Calculated properties

sodium tantalum sulfide (NaTaS<sub>5</sub>) [P2<sub>1</sub>/c], (10-1) face by r2SCAN → surface energy 0.16 J/m2
Cd6In [P4/mmm], (102) surface by r2SCAN → work function 3.90 eV
silver magnesium indium telluride (AgMg<sub>2</sub>InTe<sub>4</sub>) [I-42m] by r2SCAN → electronic permittivity by r2SCAN 6.65
Tl3CuBr6 [P21/c] by r2SCAN+rVV10 → density 6.51 g/cm³, energy above competing phases 22 meV/atom, cohesive energy 2.72 eV/atom
magnesium zinc oxide (MgZn<sub>4</sub>O<sub>5</sub>) [Cmc2<sub>1</sub>] by r2SCAN → volume 11.8 Å³/atom
calcium manganese telluride (Ca<sub>4</sub>MnTe<sub>5</sub>) [I-4] by r2SCAN+rVV10 (remark: the magnetic order is undecided) → net magnetic moment 0.50 μB/atom
RhAuBi4 [P21/c] by r2SCAN+rVV10 → mean ε2 of the transitions between bands from 800 to 2500 nm 56.4, mean absorption of a small sphere in water from 700 to 1350 nm 3.08 μm² per μm³, mean absorption of a small sphere in water from 400 to 700 nm 11.6 μm² per μm³
IrPdB [Fdd2], (010) surface by r2SCAN → work function 5.29 eV
FeSi<sub>4</sub>P<sub>4</sub> [P1] by r2SCAN → density 3.39 g/cm³, energy above competing phases -24 meV/atom, cohesive energy 4.36 eV/atom
beta-NaFeO2-type CdGeN<sub>2</sub>, (100) face by r2SCAN+rVV10 → ionization energy 5.41 eV
Cu5S4 [I-42m] by isotropic Eliashberg theory in r2SCAN → superconducting temperature by isotropic Eliashberg theory 0.0 K
BaYAgTe3 [Cmcm] by phonons at Γ and the response to a field (r2SCAN+rVV10) → static permittivity, as AMSET was given it 15.5, polar phonon's effective energy 18 meV
Sc2InSe [P63/mmc] by r2SCAN → density 5.23 g/cm³, energy above competing phases 62 meV/atom, cohesive energy 4.38 eV/atom, states at Fermi level 0.61 per eV per atom
YPt<sub>4</sub>Ga<sub>6</sub> intermetallic [P-6m2] by r2SCAN → net magnetic moment 0.00 μB/atom
β-Si3N4 [P63/m] by r2SCAN → electronic permittivity by r2SCAN 4.00; vs experiment: electronic permittivity 4
strontium copper silicide (Sr<sub>2</sub>CuSi<sub>3</sub>) [Fmmm] by linear response in r2SCAN → electron-phonon coupling λ 0.10